Calculated properties

* Ge₂NiPtSi₂ [R-3m]: HSE06 volume 15.6 Å³/atom
* O₂SeY₂ [P-3m1]: vdW-DF3-opt2 volume 17.2 Å³/atom
* Na2SrPbCl6 [R3], +2.25% shear strain between [11-20] and [1-100]: PBEsol energy relative to the unstrained cell 0.317 meV/atom, shear stress 0.161 GPa
* AlBrS [Pmn2₁]: HISS calculated smallest direct gap 4.293 eV
* NbPtZn [P-6m2]: r2SCAN formation energy -0.55 eV/atom
* GeInTe₂ [R-3m], +0.5% uniaxial strain along [1-100]: LDA (remark: without LO-TO splitting) highest zone-center phonon frequency 149 cm-1
* BaPdO3 [P63mc]: GW (G0W0 from r²SCAN) calculated smallest direct gap 3.381 eV
* BaCaTe₂ [P4/mmm]: M11 calculated band gap 6.65 eV
* MoNiTi₂ [P4/mmm]: PBEsol volume 14.2 Å³/atom
* Al₃CuNbTa [R3m], +1% uniaxial strain along [1-100]: PBEsol energy relative to the unstrained cell 1.315 meV/atom, uniaxial stress, positive in tension 2.854 GPa
* CuAl3Ga2O8 [Imm2]: r2SCAN mean distance from Al to its 4 nearest neighbours 1.879 Å
* BaMg₂O₅Sr₂ [C2/m]: r2SCAN volume 14.9 Å³/atom
* MnSnSr [P4/nmm]: PBEsol (remark: not the ground state) lattice constant a 4.644 Å, lattice constant c 7.375 Å, density 5.455 g/cm³, mean distance to the nearest neighbour 2.933 Å, mean distance from Sn to its 4 nearest neighbours 2.735 Å; vs expt.: a = 4.65, c = 7.74 Å (diffraction)
* Al3BN2P2 [P-4m2], +1.6% biaxial strain in the (001) plane: PBEsol volume 13.0 Å³/atom
* TiZr4 [R-3m]: LDA density of states within about 0.2 eV of the Fermi level 1.731 states/eV per atom
* rock-salt TaC [Fm-3m], -1% biaxial strain in the (110) plane: r2SCAN density of states within about 0.2 eV of the Fermi level 0.295 states/eV per atom, mean Fermi velocity 10.03 10⁵ m/s, energy relative to the unstrained cell 4.587 meV/atom, mean in-plane stress, positive in tension -6.906 GPa
* MgN₄Th₂Zn [Pmm2]: PBEsol bulk modulus 109 GPa
* Br₂Cl₂HgNa₂ [Cmmm]: PBEsol highest zone-centre vibration of the computed cell 194.8 cm⁻¹
* ScKS2 [R-3m]: rSCAN (remark: doubtful: it includes the strain energy of another functional's geometry) formation energy -2.05 eV/atom
* As₄Ga₂In₃P [Imm2]: PET-OMat-S (machine-learned potential) shear modulus (Hill average) 30.25 GPa, Young's modulus (Hill average) 76.46 GPa, Poisson's ratio (Hill average) 0.264, Vickers hardness (empirical estimate) 4.568 GPa, longitudinal speed of sound in a polycrystal 4.305 km/s, transverse speed of sound in a polycrystal 2.439 km/s
* Ir₄Mg₃Nb [P4/mmm]: RPA@r²SCAN formation energy -0.51 eV/atom
* Ba₃Y [P-6m2]: SevenNet-0 (machine-learned potential) volume 52.1 Å³/atom
* Ag₃FO₄S [P-43m], at 4 GPa: HISS calculated band gap 3.53 eV
* AgHI₂ [I4/mcm]: SevenNet-0 (machine-learned potential) (remark: without LO-TO splitting) highest zone-center phonon frequency 423 cm-1
* ZnCN2 [I-4m2]: r2SCAN hole mass (harmonic mean over directions) 0.835 m_e
* S₂SbSc [P1], on the lattice of ScBiS2: HSE06 calculated smallest direct gap 1.966 eV
* HfNb5 [Cmmm], at 7.5 GPa: r2SCAN volume 17.9 Å³/atom
* Cu₂GeMgSeTe₃ [Cm]: PET-OMat-S (machine-learned potential) bulk modulus 47 GPa
* Al₂As₃Ga₄P₃ [P-4m2], +4.5% uniaxial strain along [100], other dimensions held: PBEsol+D3(BJ) calculated smallest direct gap 0.954 eV
* Al₂As₃Ga₂Sb [Pmm2]: LDA (remark: without LO-TO splitting) highest zone-center phonon frequency 377 cm-1
* CsF₆RbSe [P3m1]: PBEsol (remark: doubtful) hole mass (harmonic mean over directions) 6.884 m_e
* AsBN₄Si [R3]: TM volume 13.0 Å³/atom